orthorhombic Tl3H2F in Immm, pressure: 1.5 GPa
functional: PBEsol
remark: without LO-TO splitting
highest optical phonon frequency at Γ: 608 1/cm

cubic GaRbH4 in F-43m, +1% equibiaxial strain in (111)
functional: r2SCAN+D3(BJ)-ATM
remark: without LO-TO splitting
highest optical phonon frequency at Γ: 1873 1/cm

trigonal PtVS3Se in P3m1
functional: rVV10
remark: without LO-TO splitting
highest optical phonon frequency at Γ: 327 1/cm

LiSc2TaO6 in R3
functional: r2SCAN+D3(BJ)
remark: without LO-TO splitting
highest optical phonon frequency at Γ: 754 1/cm

tetragonal In2Zn2NiPdTi2 in P-4m2
functional: HSE06
remark: without LO-TO splitting
highest optical phonon frequency at Γ: 258 1/cm

cubic BiCs2Rb in Fm-3m
functional: LDA
remark: without LO-TO splitting
highest optical phonon frequency at Γ: 69 1/cm

Ca2LaBiO6 in R-3
functional: SevenNet-l3i5 (machine-learned potential)
remark: without LO-TO splitting
highest optical phonon frequency at Γ: 579 1/cm

cubic PtCuIr2 in Fm-3m
functional: LDA
remark: without LO-TO splitting
highest optical phonon frequency at Γ: 200 1/cm

triclinic VN2F4 in P-1
functional: rVV10
remark: without LO-TO splitting
highest optical phonon frequency at Γ: 2321 1/cm

HfNbSiN in R3m
functional: PBEsol
remark: without LO-TO splitting
highest optical phonon frequency at Γ: 556 1/cm

orthorhombic CuNiRuTa in Pmmm, -0.8% equibiaxial strain in (001)
functional: r2SCAN
remark: without LO-TO splitting
highest optical phonon frequency at Γ: 262 1/cm

rhombohedral ordered In0.5GaAl0.5O3 in R-3, -0.75% equibiaxial strain in (0001)
functional: PBEsol
remark: without LO-TO splitting
highest optical phonon frequency at Γ: 689 1/cm

tetragonal CO2 in P42/mnm
functional: rVV10
remark: without LO-TO splitting
highest optical phonon frequency at Γ: 2274 1/cm
measured: CO2 (alpha-CO2 (cubic), Pa-3): highest zone-centre phonon = 2344 cm⁻¹ (film, 65 K, infrared transmission spectroscopy)

Ga3Al2AsSb4 in R3m, -0.8% uniaxial strain along [0001]
functional: PET-MAD-S 1.6 (machine-learned potential)
remark: without LO-TO splitting
highest optical phonon frequency at Γ: 330 1/cm

tetragonal MgGeN2 in I-42d
functional: vdW-DF
remark: without LO-TO splitting
highest optical phonon frequency at Γ: 655 1/cm

V2Sn in I4/mmm, at 6 GPa
functional: PBEsol
remark: without LO-TO splitting
highest optical phonon frequency at Γ: 283 1/cm